Compound	Symmetry	Case	Theory	Remark	Highest optical phonon frequency at Γ [1/cm]	lab value
CsKZn2P2	P-3m1	-	PBEsol	without LO-TO splitting	324	-
greenockite (CdS)	-	-	r²SCAN+D3(BJ)-ATM	without LO-TO splitting	300	CdS (F-43m): highest zone-centre phonon = 246 cm⁻¹ (film, 4.1 nm, 100 K, in situ resonant Raman)
GaAl3P3Sb	Pmm2	-	GFN1-xTB (tight binding)	without LO-TO splitting	414	-
TaMnRu2	P4/mmm	-	PBEsol	without LO-TO splitting	253	-
RbAuS2	Pmmm	on the lattice of KAuS2	PBEsol	without LO-TO splitting	348	-
AlB2-type ScZn2	-	-	r2SCAN	without LO-TO splitting	225	-
CaAg2Sn3	P6/mmm	-	HSE06	without LO-TO splitting	181	-
Sr3Sc2Cu2O5Se2	I4/mmm	-	MACE-MPA-0 (machine-learned potential)	without LO-TO splitting	702	-
Ti2Sn3S4Se6	P3m1	on the lattice of Hf2Sn3S4Se6	rVV10	without LO-TO splitting	304	-
Cd6MgTe7	R3m	-	r2SCAN	without LO-TO splitting	266	-
VW	Fd-3m	+1.5% biaxial strain in the (111) plane, other dimensions held	PET-OMat-S (machine-learned potential)	without LO-TO splitting	267	-
SnGe3O4	P1	+2.25% biaxial strain in the (001) plane, other dimensions held	rVV10	without LO-TO splitting	525	-